Simulation summary

Q: What does HSE06 hybrid DFT give for Cd4 S1 Se2 Te1 (P4/mmm, tetragonal)?
A: The electronic DOS in a window of about ±0.2 eV centered on the Fermi energy is 0.058 states/eV per atom.

Task: estimate the r2SCAN+D3(BJ)-ATM result for Si2C3 (Imma) (+0.8% biaxial strain in the (010) plane) (remark: doubtful: the k-mesh, or the interpolation on it, may be too coarse).
Answer: electronic DOS in a window of about ±0.2 eV centered on the Fermi energy 0.203 states/eV per atom

Task: estimate the HSE06 hybrid DFT result for the Ti-Ni compound TiNi5 (Cmmm, orthorhombic) (under biaxial strain of +1.5% in the (001) plane, other dimensions fixed).
Answer: electronic DOS in a window of about ±0.2 eV centered on the Fermi energy 0.480 states/eV per atom, E_strained − E_unstrained 6.906 meV per atom and average in-plane normal stress (+ tensile, − compressive) 6.345 GPa

Task: estimate the GGA-PBEsol result for the Fe-Pd-Pt compound Fe2PdPt6 (C2/m, monoclinic).
Answer: electronic DOS in a window of about ±0.2 eV centered on the Fermi energy 1.007 states/eV per atom, near-EF spin polarization -10.91 % and largest atomic spin magnetic moment 3.165 μB

Q: What does DFT-LDA give for CaYCo2Ga (Imm2)?
A: The electronic DOS in a window of about ±0.2 eV centered on the Fermi energy is 0.859 states/eV per atom.

Q: What does r2SCAN+SOC give for Cu3 S2 Se1 (R3m, rhombohedral)?
A: The electronic DOS in a window of about ±0.2 eV centered on the Fermi energy is 0.781 states/eV per atom.

Q: What does rVV10 give for NbMoS4 (niobium molybdenum sulfide) (R3m, rhombohedral) (+3% shear deformation between [11-20] and [1-100])?
A: The electronic DOS in a window of about ±0.2 eV centered on the Fermi energy is 0.475 states/eV per atom, the E_strained − E_unstrained is 3.345 meV per atom and the shear stress τ is 1.882 GPa.

Q: What does HSE06 hybrid DFT give for the Pd-Ni-In-Bi compound PdNiIn2Bi (P3m1, trigonal)?
A: The electronic DOS in a window of about ±0.2 eV centered on the Fermi energy is 0.375 states/eV per atom.

Task: estimate the WC result for Ti3Ru2In3 (P-62m).
Answer: electronic DOS in a window of about ±0.2 eV centered on the Fermi energy 0.785 states/eV per atom

Q: What does GGA-PBEsol give for the Au-Ga-Sn compound Au2GaSn2 (Cmc2_1, orthorhombic) (+2.4% uniaxial deformation along [010])?
A: The electronic DOS in a window of about ±0.2 eV centered on the Fermi energy is 0.265 states/eV per atom, the E_strained − E_unstrained is 2.443 meV per atom and the tension-positive uniaxial stress is 1.353 GPa.

Q: What does r2SCAN meta-GGA give for the U-Al compound UAl2 (Fd-3m, cubic) (+3% uniaxial deformation along [001])?
A: The electronic DOS in a window of about ±0.2 eV centered on the Fermi energy is 1.432 states/eV per atom, the near-EF spin polarization is 63.09 %, the largest atomic spin magnetic moment is 2.565 μB, the E_strained − E_unstrained is 8.583 meV per atom and the tension-positive uniaxial stress is 4.839 GPa.

Task: estimate the r2SCAN meta-GGA result for Cd3SnTe4 (cadmium tin telluride) (Pm-3m, cubic) (+1.5% shear deformation between [110] and [001]).
Answer: electronic DOS in a window of about ±0.2 eV centered on the Fermi energy 0.174 states/eV per atom, E_strained − E_unstrained 0.431 meV per atom and shear stress τ 0.316 GPa

Task: estimate the DFT-LDA result for Fe3Si (iron silicide) (Fm-3m, cubic) (-4.5% uniaxial deformation along [111]).
Answer: electronic DOS in a window of about ±0.2 eV centered on the Fermi energy 1.083 states/eV per atom, mean Fermi velocity ⟨vF⟩ 1.580 10⁵ m/s, near-EF spin polarization 47.24 % and largest atomic spin magnetic moment 2.274 μB
As measured, unstrained Fe3Si (DO3 ordered, Fm-3m) has an ordered moment of 1.35 μB (for Fe, polarized neutron diffraction).

Q: What does GGA-PBEsol give for V5Ge (P-62m) (on the lattice of Ti5Ge)?
A: The electronic DOS in a window of about ±0.2 eV centered on the Fermi energy is 1.649 states/eV per atom.

Q: What does r2SCAN meta-GGA give for CaAg (Pm-3m)?
A: The electronic DOS in a window of about ±0.2 eV centered on the Fermi energy is 0.737 states/eV per atom, the mean Fermi velocity ⟨vF⟩ is 6.468 10⁵ m/s, the Hill-averaged shear modulus GH is 17.05 GPa, the Young's modulus (Voigt–Reuss–Hill average) is 44.84 GPa, the elastic constant C11 is 59.57 GPa and the elastic constant C12 is 30.90 GPa.

Task: estimate the GGA-PBEsol result for the Ru-Ni-Al compound Ru4NiAl5 (C2/m, monoclinic).
Answer: electronic DOS in a window of about ±0.2 eV centered on the Fermi energy 0.539 states/eV per atom